1. Ga2Al2P3Sb (R3m): r2SCAN calculated smallest direct gap 0.431 eV
2. Rb2HgBi (Cmcm): HSE06 (remark: without LO-TO splitting) highest zone-center phonon frequency 98 cm⁻¹
3. GeSbSe3 (R-3), +0.5% uniaxial strain along [1-100]: sX-LDA calculated smallest direct gap 0.361 eV
4. B8 AlAs, +2.4% biaxial strain in the (0001) plane, other dimensions held: GFN1-xTB (tight binding) (remark: doubtful: it relaxed to a cell whose proportions differ from the given one's by over 8%; without LO-TO splitting) highest zone-center phonon frequency 262 cm⁻¹ [expt.: unstrained AlAs (zinc blende, F-43m): highest zone-centre phonon = 363 cm⁻¹ (Raman)]
5. InGaSb2 (P3m1): PET-MAD-S 1.6 (machine-learned potential) bulk modulus 44 GPa
6. SnSi3 (P2/m): r2SCAN volume 23.4 Å³ per atom
7. PtPd3 (Cmmm): OFR2 volume 14.7 Å³ per atom
8. CdZnSeTe (Cc): LDA (remark: without LO-TO splitting) highest zone-center phonon frequency 222 cm⁻¹